Computed values

| Formula | Symmetry | Case | measured | Functional | Result |
|---|---|---|---|---|---|
| C54-TiSi2 | - | - | a = 4.8, b = 8.268, c = 8.552 Å (diffraction, on the paper's own axes), density 4.04 g/cm³ (C54) | PBE | lattice constant a 4.803 Å; lattice constant b 8.270 Å; lattice constant c 8.564 Å; density 4.062 g/cm³; mean distance to the nearest neighbour 2.542 Å; mean distance from Ti to its 10 nearest neighbours 2.682 Å |
| Sr2Pd2In | C2/c | Ag substituting for Pd, 25% Ag | - | PBE | lattice constant a 10.73 Å; lattice constant b 6.130 Å; lattice constant c 8.491 Å; mean distance from the doped site to its 3 nearest neighbours 2.886 Å; change in volume per atom 2.852 % |
| NASICON-type Sn2RbP3O12 | - | - | a = 8.34, c = 24.007 Å (NASICON type, single crystal, 298 K, single-crystal X-ray diffraction) | PBEsol | lattice constant a 8.359 Å; lattice constant c 24.12 Å |
| ordered Zn0.5Cd0.5In2S4 | I-4m2 | - | - | PBEsol | lattice constant a 7.588 Å; lattice constant c 10.72 Å |